Simulation summary

crystal & space group & case & method & remark & result & experiment \\
\hline
hexagonal delafossite CuYO₂ & - & +1% biaxial strain parallel to (0001) & DFT-PBEsol & - & static dielectric constant 11.4 & - \\
CuMgSe₂ & Cm, monoclinic & - & hybrid DFT (HSE06) & - & calculated bandgap energy 0.00 eV & - \\
Sn₆STe₅ & P3̄m1, trigonal & - & DFT (LDA) & without LO-TO splitting & highest phonon wavenumber at q = 0 (without LO–TO splitting) 187 cm⁻¹ & - \\
PtMg₂Si & P6₃/mmc, hexagonal & - & DFT-PBEsol & - & cell volume per atom 16.7 Å^3/atom & volume = 16.73 Å³/atom (diffraction) \\
Au₂Hf₃ & I4/mmm, tetragonal & - & PET-OMAD-S (machine-learned potential) & - & cell volume per atom 19.5 Å^3/atom & - \\
InCu₂Mg₃ & P4/mmm, tetragonal & +1.5% biaxial strain parallel to (001) & MS0 & - & density of states within about 0.2 eV of the Fermi energy 0.293 states/eV per atom & - \\
Hf₃S₃Se₂Te & Cm, monoclinic & - & HSE06+D3(BJ) & - & calculated bandgap energy 0.64 eV & - \\
Al₅P₂As₃ & I4̄m2, tetragonal & - & DFT (r2SCAN) & - & cell volume per atom 21.9 Å^3/atom & - \\
Cu₂BaSi₂N & Fmmm, orthorhombic & - & DFT-PBEsol & - & density of states within about 0.4 eV of the Fermi energy 0.315 states/eV per atom; highest Γ-point phonon frequency of the simulation cell 947.0 cm⁻¹ & - \\
Y2ZnAl & Fm-3m & - & DFT (r2SCAN) & - & density of states within about 0.2 eV of the Fermi energy 0.549 states/eV per atom; ⟨v_F⟩ 4.227 10⁵ m/s; intraband plasma frequency ω_p (isotropic average) 3.511 eV; ρ_0λ averaged over transport directions 19.06 10⁻¹⁶ Ω m² & - \\
Pd2AuIn & P4/mmm & - & hybrid DFT (HSE06) & doubtful: it includes the strain energy of another functional's geometry & ΔE_f -0.58 eV per atom & - \\
Cu₂LiAsS₄ & I4̄2m, tetragonal & - & DFT (r2SCAN) & doubtful & electron band mass 0.89 mₑ & - \\
Al₄GeO₈ & C2/m, monoclinic & - & DFT (r2SCAN) & - & cell volume per atom 9.9 Å^3/atom & - \\
BiBa₄AsO₈ & Cmmm, orthorhombic & uniaxial strain ∥ [100]: -0.75% & vdW-DF-cx & - & calculated bandgap energy 1.76 eV & - \\
Ti6InSb2 & P-62m & - & SevenNet-l3i5 (machine-learned potential) & doubtful: it relaxed to a cell whose proportions differ from the given one's by over 8% & G_H 19.28 GPa; Young's modulus E in the Hill approximation 54.76 GPa; second-order elastic constant C11 136.7 GPa; second-order elastic constant C12 123.1 GPa; second-order elastic constant C13 100.7 GPa; second-order elastic constant C33 120.0 GPa & - \\
Cd₂PdRb₂Cl₈ & C2/m, monoclinic & - & PET-OMat-S (machine-learned potential) & - & cell volume per atom 29.2 Å^3/atom & - \\